DFT results

Measurements on unstrained ZnTa2O6 (Pbcn) find a volume of 11.32 Å³/atom (diffraction). Calculations on ZnTa2O6 (space group P42/mnm) (+1.5% uniaxial strain along [001]) with DFT (r2SCAN) yield a cell volume per atom of 11.5 Å3/atom.
Measurements on SnO2 (P42/mnm) find a highest zone-centre phonon of 776 cm⁻¹ (rutile, B2g Raman). With DFT (PBEsol), we obtain for rutile SnO2 (space group P42/mnm) (remark: without LO-TO splitting) a highest-frequency Γ mode without LO–TO splitting of 733 1/cm.
With DFT (PBEsol), we obtain for Li2Be2PAs (space group P-6m2) a bulk modulus B of 55 GPa.
Calculations on defect chalcopyrite CdAl2Te4 with PET-OMat-S (machine-learned potential) yield a cell volume per atom of 33.8 Å3/atom.
With DFT (r2SCAN), we obtain for Ga2Al3P5 (space group I-4m2) (at 3 GPa) a cell volume per atom of 19.7 Å3/atom.
Calculations on ScGaAl2N4 (space group Pm, No. 6) (at 16 GPa) with PBEsol on HSE06 bands+SOC yield an electron mobility (directional average, 300 K) of 350.2 cm² V⁻¹ s⁻¹.
With ωB97X, we obtain for Mg2CdZn3Te6 (space group P3m1) (+1.6% biaxial strain in the (0001) plane) a computed band gap Eg of 6.03 eV.
As measured, MoO3 (orthorhombic layered, Pnma) has a band gap of 3.0 eV. With hybrid DFT (HSE06), we obtain for MoO3 (space group P6322, No. 182) a computed band gap Eg of 1.51 eV.
With DFT (PBEsol), we obtain for CsHF (space group C2/m, No. 12) a static k value of 6.4.
With rVV10, we obtain for InHS (space group P-1, No. 2) a lattice constant a of 3.938 Å, a b-axis length of 3.941 Å, a c-axis lattice parameter of 10.07 Å, a crystallographic density Dx of 3.628 g/cm³, a mean nearest-neighbor separation of 1.961 Å and an average distance from In to its 4 nearest neighbors of 2.633 Å.
Calculations on NiAu2Si (space group I-4m2, No. 119) with DFT (r2SCAN) yield a formation energy per atom of 0.15 eV/atom.
With DFT (r2SCAN), we obtain for In4AlSb3P2 (space group Cm) an average distance from Sb to its 4 nearest neighbors of 2.777 Å and an average distance from P to its 4 nearest neighbors of 2.570 Å.
Calculations on CrGa2Te4 (space group P-3m1, No. 164) with TM yield a computed band gap Eg of 0.00 eV.
With SevenNet-l3i5 (machine-learned potential), we obtain for Cd4Pb2Se3STe2 (space group C2, No. 5) a formation energy per atom of -0.48 eV/atom.
Calculations on B4P3Sb (space group Amm2) (+1.5% uniaxial strain along [100], other dimensions held) with TASK yield a computed Eg^dir of 0.847 eV.
With DFT (r2SCAN), we obtain for ScZnInO4 (space group Imma, No. 74) a crystallographic density Dx of 5.582 g/cm³, a mean nearest-neighbor separation of 2.054 Å, a lattice constant a of 6.230 Å, a b-axis length of 6.253 Å, a c-axis lattice parameter of 8.833 Å and an avg. NN distance at the In site (6 neighbors) of 2.173 Å.
Calculations on 2H-AgAlO2 (+0.75% biaxial strain in the (11-20) plane) with optB88-vdW yield a computed Eg^dir of 2.479 eV.
Calculations on TiRuGe (space group P-6m2, No. 187) with hybrid DFT (HSE06) (remark: doubtful: it includes the strain energy of another functional's geometry) yield a formation energy per atom of -0.61 eV/atom.
With DFT (r2SCAN), we obtain for GaAl2B2N5 (space group R3m, No. 160) (-0.75% biaxial strain in the (0001) plane) a lowest ω_opt(Γ) (< 0 if imaginary) of 114.6 1/cm.
When ScAlCO (R-3m) is measured, the volume is 11.55 Å³/atom (293 K, diffraction). With DFT-LDA, we obtain for ScAlCO (space group P63mc, No. 186) a cell volume per atom of 11.2 Å3/atom.
With PET-MAD-S 1.6 (machine-learned potential), we obtain for Ta6CN5 (space group Amm2) a cell volume per atom of 11.6 Å3/atom.
Calculations on La2RuSe (space group P4/mmm, No. 123) with DFT (r2SCAN) yield an electronic density of states near the Fermi level (within about 0.2 eV) of 0.445 states/eV per atom.
With DFT (PBEsol), we obtain for BaPdNiSi (space group R3m) an elastic Debye temperature θD of 232.5 K.
With DFT (PBEsol), we obtain for PdCuAl2 (space group P4/mmm) a formation energy per atom of -0.57 eV/atom.
With GFN1-xTB (tight binding), we obtain for Pb6SSe5 (space group C2/m, No. 12) (-0.5% biaxial strain in the (100) plane) a strain energy Es of 0.223 meV per atom and a mean biaxial stress (tension positive) of -0.326 GPa.
With rev-vdW-DF2, we obtain for ScTi2PtN (space group I4/mcm, No. 140) (remark: doubtful: the average over energy may be far from the value at the Fermi level itself, and can even change the other way) an electronic density of states near the Fermi level (within about 0.2 eV) of 0.445 states/eV per atom.
Calculations on Fr2AgBiBr2Cl4 (space group I4/mmm, No. 139) with DFT (r2SCAN) yield an ε∞ (isotropic average) of 4.059 and a polarization-averaged long-wavelength refractive index of 2.015.
With HISS, we obtain for TaW3 (space group Immm, No. 71) (+1% biaxial strain in the (001) plane) an electronic density of states near the Fermi level (within about 0.2 eV) of 0.280 states/eV per atom, an average band velocity magnitude at EF of 8.295 10⁵ m/s, a strain energy Es of 5.217 meV per atom and a mean biaxial stress (tension positive) of 4.947 GPa.
Calculations on V2Zn3 (space group P-1) with DFT (PBEsol) yield a computed band gap Eg of 0.00 eV.
With SevenNet-0 (machine-learned potential), we obtain for TiNbSi2As2 (space group P4mm, No. 99) a single-crystal elastic constant C44 of 25.04 GPa, a Poisson's ratio (Voigt–Reuss–Hill average) of 0.359, a longitudinal sound speed in the polycrystalline material of 5.684 km/s, a S-wave velocity of the polycrystalline material of 2.667 km/s and an elastic Debye temperature θD of 352.6 K.
With DFT (r2SCAN), we obtain for Cs4BeP2 (space group R-3m, No. 166) a static k value of 9.0.
With hybrid DFT (HSE06), we obtain for MgIn2SnN4 (space group I-42m, No. 121) a computed Eg^dir of 1.340 eV.